{"formula": "rhombohedral InTlNP", "sg": "R3m, rhombohedral", "xc": "PBEsol", "remark": "without LO-TO splitting", "highest Γ-point phonon frequency [cm⁻¹]": 431}
{"formula": "monoclinic BiSb₃S₂Te₄", "sg": "Cm, monoclinic", "xc": "PET-MAD-S 1.6+D3(BJ) (machine-learned potential)", "remark": "without LO-TO splitting", "highest Γ-point phonon frequency [cm⁻¹]": 231}
{"formula": "triclinic Pt₂FeCuF₁₂", "sg": "P-1, triclinic", "xc": "MACE-MPA-0 (machine-learned potential)", "remark": "without LO-TO splitting", "highest Γ-point phonon frequency [cm⁻¹]": 599}
{"formula": "rock-salt lithium hydride", "xc": "MACE-MPA-0 (machine-learned potential)", "remark": "without LO-TO splitting", "highest Γ-point phonon frequency [cm⁻¹]": 666, "experiment": "highest zone-centre phonon = 592.4 cm⁻¹"}
{"formula": "galena (PbS)", "sg": "Fm-3m", "case": "+1% biaxial strain in the (001) plane, other dimensions held", "xc": "PBE", "remark": "without LO-TO splitting", "highest Γ-point phonon frequency [cm⁻¹]": 45, "experiment": "unstrained PbS (Fm-3m): highest zone-centre phonon = 65 cm⁻¹ (at 300 K)"}
{"formula": "cassiterite (tin(IV) oxide)", "case": "+3% biaxial strain in the (001) plane, other dimensions held", "xc": "PBEsol", "remark": "without LO-TO splitting", "highest Γ-point phonon frequency [cm⁻¹]": 664, "experiment": "unstrained SnO2 (rutile, P42/mnm): highest zone-centre phonon = 776 cm⁻¹ (single crystal, B2g, Raman)"}
{"formula": "trigonal GaBP₂", "sg": "P3m1, trigonal", "xc": "SCAN", "remark": "without LO-TO splitting", "highest Γ-point phonon frequency [cm⁻¹]": 701}
{"formula": "tetragonal TiZrHf₂S₈", "sg": "I-4, tetragonal", "xc": "SevenNet-l3i5 (machine-learned potential)", "remark": "without LO-TO splitting", "highest Γ-point phonon frequency [cm⁻¹]": 379}
{"formula": "Mg3ZnF8", "sg": "Pmmm", "xc": "LDA", "remark": "without LO-TO splitting", "highest Γ-point phonon frequency [cm⁻¹]": 532}
{"formula": "cubic tungstic oxide", "case": "-0.75% biaxial strain in the (110) plane", "xc": "PBEsol", "remark": "without LO-TO splitting", "highest Γ-point phonon frequency [cm⁻¹]": 589}
{"formula": "tetragonal CoMnLi₂P₂", "sg": "P-4m2, tetragonal", "xc": "PBEsol", "remark": "without LO-TO splitting", "highest Γ-point phonon frequency [cm⁻¹]": 428}
{"formula": "trigonal Ga₂YN₃", "sg": "P-3m1, trigonal", "case": "on the lattice of YSc2N3", "xc": "PBE", "remark": "without LO-TO splitting", "highest Γ-point phonon frequency [cm⁻¹]": 531}
{"formula": "In5Ga3N8", "sg": "Cmm2", "xc": "PET-MAD-S 1.6 (machine-learned potential)", "remark": "without LO-TO splitting", "highest Γ-point phonon frequency [cm⁻¹]": 646}
{"formula": "trigonal GaSrGeH", "sg": "P3m1, trigonal", "case": "-2% biaxial strain in the (10-10) plane", "xc": "r²SCAN", "remark": "without LO-TO splitting", "highest Γ-point phonon frequency [cm⁻¹]": 1218}
{"formula": "monoclinic Mo₂NbSc", "sg": "P2/m, monoclinic", "xc": "PBEsol", "remark": "without LO-TO splitting", "highest Γ-point phonon frequency [cm⁻¹]": 286}
{"formula": "orthorhombic Tl₂GaIn₂Sb₅", "sg": "Imm2, orthorhombic", "xc": "MACE-MPA-0 (machine-learned potential)", "remark": "without LO-TO splitting", "highest Γ-point phonon frequency [cm⁻¹]": 184}
{"formula": "monoclinic AuSbSe₂", "sg": "C2/m, monoclinic", "xc": "MACE-MPA-0 (machine-learned potential)", "remark": "doubtful: it relaxed to a cell whose proportions differ from the given one's by over 8%; without LO-TO splitting", "highest Γ-point phonon frequency [cm⁻¹]": 149}
{"formula": "Zr2CN", "sg": "P4/mmm", "case": "+1.5% uniaxial strain along [001]", "xc": "LDA", "remark": "without LO-TO splitting", "highest Γ-point phonon frequency [cm⁻¹]": 535}
{"formula": "orthorhombic SnC₂O₆", "sg": "C222, orthorhombic", "xc": "PBEsol", "remark": "without LO-TO splitting", "highest Γ-point phonon frequency [cm⁻¹]": 1164}
{"formula": "tetragonal ZnMgO₂", "sg": "P-4m2, tetragonal", "case": "+2.4% biaxial strain in the (100) plane", "xc": "PBE", "remark": "without LO-TO splitting", "highest Γ-point phonon frequency [cm⁻¹]": 499}
{"formula": "cubic TlMnNi₂", "sg": "Fm-3m, cubic", "xc": "PET-OMat-S (machine-learned potential)", "remark": "without LO-TO splitting", "highest Γ-point phonon frequency [cm⁻¹]": 198}
{"formula": "InGa3Te4", "sg": "P3m1", "xc": "PET-MAD-S 1.6+D3(BJ) (machine-learned potential)", "remark": "without LO-TO splitting", "highest Γ-point phonon frequency [cm⁻¹]": 292}
{"formula": "orthorhombic BeS₂", "sg": "Cccm, orthorhombic", "case": "+3% biaxial strain in the (001) plane", "xc": "PBEsol", "remark": "without LO-TO splitting", "highest Γ-point phonon frequency [cm⁻¹]": 722}
{"formula": "tetragonal SnSi₃", "sg": "P-4m2, tetragonal", "case": "-3% biaxial strain in the (001) plane", "xc": "GFN1-xTB (tight binding)", "remark": "without LO-TO splitting", "highest Γ-point phonon frequency [cm⁻¹]": 477}